Calculations on Cl₂HfN₂Ti in #11 with PBE+D3(BJ) yield a formation energy of -1.78 eV atom⁻¹.

Calculations on a sheet of LaScTe3 in P3m1 (2 layers) with LDA (remark: doubtful) yield an electron affinity (EA) of 4.44 eV.

Calculations on Mo₂N₁₅Ti₁₀Zr₃ in #1 (short dopant–dopant distance) with r²SCAN yield a density of states within about 0.4 eV of the Fermi energy of 0.377 states/eV per atom.

With PET-MAD-S 1.6 (machine-learned potential), we obtain for the (1 1 0) face of CsCl-type IK (6.1 Å thick film) a γ_surf of 0.15 J m⁻². Measurements on IK (Fm-3m) find a surface energy of 0.139 J/m² ((001) face, extrapolated to 0 K, cleavage or contact angle).

Calculations on HfO₂ in #137 with SevenNet-l3i5 (machine-learned potential) yield an atomic volume of 11.3 A^3/atom. When HfO2 (P21/c) is measured, the volume is 11.53 Å³/atom (diffraction).

With LDA, we obtain for the (1 0 0) face of ε-Ag₃Sn in #59 (7.2 Å thick film) a γ_surf of 1.05 J m⁻².

Calculations on the (110) surface of B2 FeRh in Pm-3m (12.8 Å film) with optB88-vdW (remark: doubtful: it includes the strain energy of another functional's geometry) yield a γ_surf of 2.19 J m⁻².

Calculations on germanium-site arsenic (AsGe) in B20 GeRu in #198 (site fraction 1/16) with PET-OMAD-S (machine-learned potential) yield a substitution energy of 0.21 eV.

With LDA, we obtain for the (1 0 0) face of As₂CaNi₂ in #139 (6.2 Å thick film) an electron work function of 4.05 eV.

Calculations on an ultrathin sheet of Hf₂S₄Se₃TeZr₂ with AM05 (remark: doubtful) yield an electron affinity (EA) of 5.25 eV.

With PBE, we obtain for NbP in #109 a formation energy of -1.03 eV atom⁻¹.

Calculations on the (11-20) face of AgAsIIn in #160 (4.3 Å thick film) with PBE yield a computed bandgap energy of 1.86 eV.

Calculations on the (0 1 0) face of Ga₂InP₃ in #44 (17.7 Å thick film) with PBE (remark: doubtful: it includes the strain energy of another functional's geometry) yield a γ_surf of 0.70 J m⁻².

With PBE+D3(BJ), we obtain for an ultrathin sheet of S₄SnTi in #12 (1-layer) an E_vac − E_VBM of 6.31 eV.

Calculations on Cu₂Zn in #63 with PET-MAD-S 1.6 (machine-learned potential) yield a formation energy of -0.10 eV atom⁻¹.

Calculations on CdCl₄Zn in #12 with PBEsol+D3(BJ) yield an atomic volume of 21.8 A^3/atom.

With revPBE, we obtain for a neutral ruthenium antisite on the nickel site (RuNi) in Ge₄NiRu in #166 (24-atom cell, chemical potentials of the pure elements) (remark: doubtful: it includes the strain energy of another functional's geometry) a defect formation enthalpy ΔH_f of 0.46 eV.

With LDA, we obtain for the (1 1 0) face of Heusler Ga₂IrLi (6.4 Å thick film) a density of states within about 0.2 eV of the Fermi energy of 0.432 states/eV per atom.

With r²SCAN, we obtain for AlAs₂Ga₆InSb₆ in #44 a ρ of 5.300 g/cc, a mean nearest-neighbour distance of 2.594 Å, an a of 8.605 Å, a b lattice parameter of 8.609 Å, a length of lattice vector c of 12.18 Å and an average nearest-neighbor distance around In (CN = 4) of 2.731 Å.

Calculations on BaSnF6 in R-3 with PBE yield an atomic volume of 15.8 A^3/atom.

Calculations on Hg2SSe in P3m1 with Stillinger-Weber (force field) yield an atomic volume of 26.6 A^3/atom.

With PBE+D3(BJ), we obtain for a sheet of HfVTe4 in P2/m (2 layers) a magnetization M of 0.23 μB/atom.

With PBEsol, we obtain for Ba₂Ge₃Si in #20 a formation energy of -0.50 eV atom⁻¹.

Calculations on an ultrathin sheet of Se₄Sn₃Te₂ with PBEsol yield a computed bandgap energy of 0.00 eV.